GGA-PBEsol gives tetragonal ordered Ga0.75Al0.25P in P-4m2 a density of 3.703 g/cm³, a mean distance to the nearest neighbour of 2.357 Å, a lattice constant a of 3.851 Å, a lattice constant c of 10.89 Å and a mean distance from the Ga site to its 4 nearest neighbours of 2.357 Å.

PET-MAD-S 1.6 (machine-learned potential) predicts that delafossite CuInO2 in R-3m has a volume of 13.7 Å³ per atom. As measured, CuInO2 (R-3m) has a volume of 13.60 Å³/atom (diffraction).

GGA-PBEsol gives tetragonal Ti2Ag in I4/mmm (in the Zr2Ag lattice) a resistivity from phonons at 300 K (in the basal plane) of 46.16 μΩ cm, a resistivity from phonons at 300 K (along c) of 32.76 μΩ cm, an electron-phonon coupling constant λ of 0.358 and an electrons' mean free path at 300 K of 4.705 nm.

GW (G0W0 from PBE) gives trigonal ordered AlP0.5As0.5 in P3m1 a computed smallest direct gap of 2.782 eV.

GGA-PBEsol gives orthorhombic MgTe in Cmc21 a lattice constant a of 4.564 Å, a lattice constant c of 7.414 Å, a density of 3.774 g/cm³, a mean distance to the nearest neighbour of 2.788 Å and a mean distance from Mg to its 4 nearest neighbours of 2.790 Å. Experimentally, MgTe (hexagonal, P63mc) has a density of 3.86 g/cm³.

rigid-ion Morse (force field) predicts that Ruddlesden-Popper Sr2TiO4 (-1.5% [001] uniaxial strain, lateral dimensions fixed) has an energy relative to the unstrained cell of 2.041 meV/atom and a uniaxial stress, positive in tension of -3.223 GPa.

GGA-PBEsol predicts that antifluorite Li2S has a hole mass (harmonic mean over directions) of 0.698 m_e.

PET-OMAD-S (machine-learned potential) gives ilmenite-type ZnSiO3 in R-3 a bulk modulus of 201 GPa. Experimentally, ZnSiO3 (R-3) has a bulk modulus of 216 GPa (powder, static compression to 12 GPa).

GGA-PBEsol gives δ-Ni2Al3 in P-3m1 a resistivity at 300 K of 5.2 μΩ cm.

GW (G0W0 from PBEsol) predicts that beta-cristobalite SiO2 in I-42d has a computed band gap of 9.00 eV. In experiments on SiO2 (amorphous, fused silica), the band gap is 9.0 eV (298 K).

MACE-MPA-0 (machine-learned potential) gives D022 TiAl3 in I4/mmm (-1% strain applied along the [110] axis) an energy relative to the unstrained cell of 1.443 meV/atom and a uniaxial stress, positive in tension of -3.015 GPa.

GGA-PBE predicts that D022 VAl3 (pressure: 3 GPa) (remark: doubtful) has a density of states within about 0.2 eV of the Fermi level of 0.193 states/eV per atom.

GGA-PBEsol predicts that Mg2GeO4 in Fd-3m (+0.75% biaxial strain in the (001) plane) has a lowest optical phonon at the zone centre (negative if imaginary) of 197.2 cm⁻¹, a mean lattice thermal conductivity at 300 K of 29.31 W/(m K), a lattice thermal conductivity across the c axis at 300 K of 28.97 W/(m K), a lattice thermal conductivity along the c axis at 300 K of 29.97 W/(m K) and a mean lattice thermal conductivity at 300 K with a single isotope of each element of 30.45 W/(m K).

GW (G0W0 from PBE) gives rutile GeO2 (starting from orthorhombic Pnnm) a computed smallest direct gap of 3.613 eV. When GeO2 (P42/mnm) is measured, the optical gap is 5.35 eV (rutile, direct-allowed transition).

GGA-PBEsol predicts that CrB-type CaSi has a density of states within about 0.2 eV of the Fermi level of 0.464 states/eV per atom, a Drude plasma energy (mean over directions) of 3.008 eV and a resistivity times mean free path, ρλ (mean over directions) of 24.55 10⁻¹⁶ Ω m².

GGA-PBEsol gives GaAl2N3 in I-4m2 (remark: without LO-TO splitting) a highest zone-center phonon frequency of 765 cm⁻¹.

GGA-PBEsol predicts that LiI in Fm-3m (remark: without LO-TO splitting) has a highest zone-center phonon frequency of 161 cm⁻¹. As measured, LiI (Fm-3m) has a highest zone-centre phonon of 144 cm⁻¹ (film, far-infrared transmission).

DFT-LDA predicts that cubic ZnS (+1.2% equibiaxial strain in (001)) has a volume of 18.9 Å³ per atom. Measurements on unstrained ZnS (F-43m) find a volume of 19.84 Å³/atom (diffraction).

GGA-PBEsol predicts that rock salt ZrN in Fm-3m has a density of states within about 0.2 eV of the Fermi level of 0.324 states/eV per atom, a mean Fermi velocity of 10.42 10⁵ m/s, a shear modulus (Hill average) of 157.9 GPa, a Young's modulus (Hill average) of 396.5 GPa, an elastic constant C11 of 583.4 GPa and an elastic constant C12 of 113.5 GPa. Experimentally, it has a shear modulus of 157 GPa (cubic rocksalt), a Young's modulus of 510 GPa (fcc), a C11 of 471 GPa (295 K, neutron scattering) and a C12 of 88 GPa (295 K, neutron scattering).

DFT-LDA gives alpha-GaN a volume of 11.5 Å³ per atom. Measurements on GaN (P63mc) find a volume of 11.52 Å³/atom (diffraction).

GGA-PBEsol predicts that cubic Na2S (pressure: 4 GPa) (remark: without LO-TO splitting) has a highest zone-center phonon frequency of 255 cm⁻¹.

GGA-PBEsol gives NaH in Fm-3m (at 3 GPa) a shear modulus (Hill average) of 25.36 GPa, a Young's modulus (Hill average) of 61.33 GPa, an elastic constant C11 of 71.28 GPa, an elastic constant C12 of 17.09 GPa and an elastic constant C44 of 24.27 GPa.

GGA-PBEsol predicts that Ru3Pd in Pm-3m has a volume of 13.6 Å³ per atom.

PBEsol on HSE06 bands+SOC predicts that antifluorite Li2Te in Fm-3m (at 1.5 GPa) has an electron mobility at 300 K (mean over directions) of 156.9 cm²/(V s) and a hole mobility at 300 K (mean over directions) of 63.48 cm²/(V s).

PET-OMat-S (machine-learned potential) gives α-Ti a volume of 17.3 Å³ per atom. In experiments on it, the volume is 17.66 Å³/atom (diffraction).

PBE+D3 predicts that hcp Mg in P63/mmc (remark: doubtful) has a mean Fermi velocity of 9.166 10⁵ m/s.

GGA-PBE gives tetragonal HfNbC2 in P4/mmm a density of states within about 0.2 eV of the Fermi level of 0.304 states/eV per atom, a mean Fermi velocity of 6.993 10⁵ m/s, a shear modulus (Hill average) of 196.4 GPa, a Young's modulus (Hill average) of 474.5 GPa, an elastic constant C11 of 520.2 GPa and an elastic constant C12 of 173.6 GPa.

PET-OMAD-S (machine-learned potential) predicts that orthorhombic Al3PAsSb in Imm2 has a lowest optical phonon at the zone centre (negative if imaginary) of 70.06 cm⁻¹.

PET-OMat-S+D3(BJ) (machine-learned potential) gives rhombohedral WSeTe in R3m a formation energy of -0.29 eV per atom.

GGA-PBEsol gives hexagonal AlCu3 in P-6m2 (in the NiCu3 lattice) a resistivity from phonons at 300 K (in the basal plane) of 2.758 μΩ cm, a resistivity from phonons at 300 K (along c) of 2.160 μΩ cm and an electrons' mean free path at 300 K of 37.19 nm.

GGA-PBEsol predicts that SbGaNAs in Pmm2 has a lowest optical phonon at the zone centre (negative if imaginary) of 83.60 cm⁻¹.

GGA-PBEsol predicts that rhombohedral BeZnSe2 in R3m (under biaxial strain of +1.5% in the (0001) plane, other dimensions fixed) has a hole mass (harmonic mean over directions) of 0.323 m_e, an energy relative to the unstrained cell of 4.227 meV/atom and a mean in-plane stress, positive in tension of 2.357 GPa.